{"compound": "LiSr4Ta2NbO12", "space_group": "No. 139", "method": "DD-r²SCANH", "computed band gap [eV]": 4.79}
{"compound": "Ga6Al2P3As5", "space_group": "Pm", "method": "r2SCAN", "computed widest gap near the Fermi level [eV]": 1.507, "computed gap between filled and empty levels [eV]": 1.507}
{"compound": "Rb2VSe5", "space_group": "C2", "system": "(001) surface, 14.8 Å film", "method": "r²SCAN+rVV10", "remark": "not the ground state", "ionization energy [eV]": 4.29}
{"compound": "K2Ti2O5", "space_group": "C2/m", "system": "N substituting for O (next to 1 Ti), 1 in 20", "method": "r2SCAN", "substitution energy [eV]": 5.50}
{"compound": "CsRbLi4As2", "space_group": "No. 25", "method": "HSE06", "computed widest gap near the Fermi level [eV]": 1.247, "computed gap between filled and empty levels [eV]": 1.247}
{"compound": "Ba4SSe3", "space_group": "R-3m", "system": "(11-20) surface, 11.5 Å film", "method": "HISS", "computed band gap [eV]": 2.69}
{"compound": "NiCuGa4", "space_group": "No. 69", "method": "GAM", "density of states within about 0.4 eV of the Fermi level [states/eV per atom]": 0.428}
{"compound": "TiCo2Al", "system": "slab cut parallel to the (100) plane, ~9 Å thick, indexed on the ordered crystal's axes, outermost Al replaced by Mg", "method": "PBEsol", "remark": "doubtful: the cells may be in different spin or electronic states, so their differences needn't come from the stated change", "work function [eV]": 3.95}
{"compound": "ZrTiI4", "system": "neutral Zr vacancy defect (v_Zr) in a sheet, 36-atom simulation cell, with respect to the elemental phases", "method": "PET-OMat-S+D3(BJ) (machine-learned potential)", "formation energy [eV]": 1.06}
{"compound": "Ba2RuH6", "space_group": "No. 225", "system": "neutral Ru vacancy defect (v_Ru), 36-atom simulation cell", "method": "r2SCAN", "net spin moment of the cell [μB]": 2}
{"compound": "MgZnGeSiAs4", "space_group": "No. 82", "method": "MACE-MPA-0+D3(BJ) (machine-learned potential)", "shear modulus (Hill average) [GPa]": 23.58, "Young's modulus (Hill average) [GPa]": 63.58, "elastic constant C11 [GPa]": 95.36, "elastic constant C12 [GPa]": 64.14, "elastic constant C13 [GPa]": 60.71, "elastic constant C33 [GPa]": 74.92}
{"compound": "YZn3 (001) surface", "space_group": "No. 62", "system": "9.9 Å thick", "method": "PBEsol", "surface energy [J/m²]": 1.32}
{"compound": "baddeleyite-type TiO2", "space_group": "P21/c", "system": "Lu substituting for Ti, 1 in 8", "method": "PBEsol", "remark": "doubtful", "net spin moment of the cell [μB]": 0.095, "largest spin moment on one atom [μB]": 0.014}
{"compound": "SnSSe", "space_group": "No. 186", "system": "two-dimensional structure, 3-layer-thick film", "method": "LAK", "remark": "doubtful", "ionization energy [eV]": 6.82}
{"compound": "NbCoP", "space_group": "P-62m", "system": "(10-10) surface, 15.6 Å film", "method": "HISS", "work function [eV]": 3.62}
{"compound": "YAlCO", "space_group": "R-3m", "system": "(11-20) surface, 3.4 Å film", "method": "N12", "electron affinity [eV]": 1.88}
{"compound": "TaMoB (001) surface", "space_group": "No. 63", "system": "7.9 Å thick", "method": "SevenNet-0 (machine-learned potential)", "surface energy [J/m²]": 2.84}
{"compound": "Pb3TiSn2O9", "space_group": "P3m1", "system": "In substituting for Pb (site 3 of 3), 1 in 6", "method": "r2SCAN", "substitution energy [eV]": 1.20}
{"compound": "Zr6BI12", "space_group": "No. 148", "method": "r2SCAN", "lattice constant a [Å]": 14.84, "lattice constant c [Å]": 10.25, "measured": "a = 14.534, c = 9.986 Å (diffraction)"}
{"compound": "Pt7Sn", "space_group": "No. 225", "system": "neutral Pt-on-Sn antisite defect (Pt_Sn), 32-atom simulation cell", "method": "r²SCAN+SOC", "density of states within about 0.4 eV of the Fermi level [states/eV per atom]": 1.040}
{"compound": "Ga3PAsSb", "space_group": "No. 8", "system": "Bi replacing Sb (Bi_Sb) (site 2 of 2), 25% Bi-doped", "method": "r2SCAN", "lattice constant a [Å]": 21.19, "lattice constant b [Å]": 4.060, "lattice constant c [Å]": 6.704, "mean distance from the doped site to its 4 nearest neighbours [Å]": 2.647, "change in volume per atom [%]": 0.975}
{"compound": "ScPt4Au", "space_group": "No. 216", "method": "MACE-MPA-0 (machine-learned potential)", "bulk modulus [GPa]": 173}
{"compound": "Hf2InN", "space_group": "No. 160", "system": "neutral N interstitial (N_i), 28-atom simulation cell", "method": "PBEsol", "density of states within about 0.4 eV of the Fermi level [states/eV per atom]": 0.388}
{"compound": "Ti3NSe", "space_group": "No. 63", "method": "PBEsol", "volume [Å³ per atom]": 13.1}
{"compound": "Nb2WS6", "space_group": "No. 12", "system": "two-dimensional structure, layer number N = 1", "method": "r²SCAN+D3(BJ)", "remark": "doubtful", "density of states within about 0.2 eV of the Fermi level [states/eV per atom]": 0.335}
{"compound": "Ta4IrCo", "space_group": "No. 124", "system": "neutral Co-on-Ir antisite defect (Co_Ir), 24-atom simulation cell, with respect to the elemental phases", "method": "r2SCAN", "formation energy [eV]": 0.70}
{"compound": "SrRuO3", "space_group": "I4/mcm", "system": "Al substituting for Ru, 25% Al", "method": "rMS-RPBEl", "density of states within about 0.4 eV of the Fermi level [states/eV per atom]": 0.259, "spin polarisation near the Fermi level [%]": -17.01, "net spin moment of the cell [μB]": 6.955, "largest spin moment on one atom [μB]": 1.632}
{"compound": "NiCu3", "space_group": "No. 12", "method": "v2-sregTM", "remark": "doubtful: the average over energy may be far from the value at the Fermi level itself, and can even change the other way", "density of states within about 0.4 eV of the Fermi level [states/eV per atom]": 0.500}
{"compound": "Ga5Al2PAs6", "space_group": "No. 119", "system": "Sn replacing As (Sn_As) (site 2 of 3), sublattice concentration 1/12", "method": "r²SCAN+D3(BJ)", "remark": "doubtful", "substitution energy [eV]": 1.79}
{"compound": "MgI2", "space_group": "R-3m", "system": "sheet, 2 layers", "method": "MS1", "computed smallest direct gap [eV]": 4.666}
{"compound": "PtPdAgB (11-20) surface", "space_group": "No. 160", "system": "9.2 Å thick", "method": "HSE06", "work function [eV]": 4.51}
{"compound": "Ba6RhSb2", "space_group": "No. 157", "system": "neutral Rh interstitial (Rh_i), 27-atom simulation cell, with respect to the elemental phases", "method": "vdW-DF-C09", "remark": "doubtful: it includes the strain energy of another functional's geometry", "formation energy [eV]": -0.55}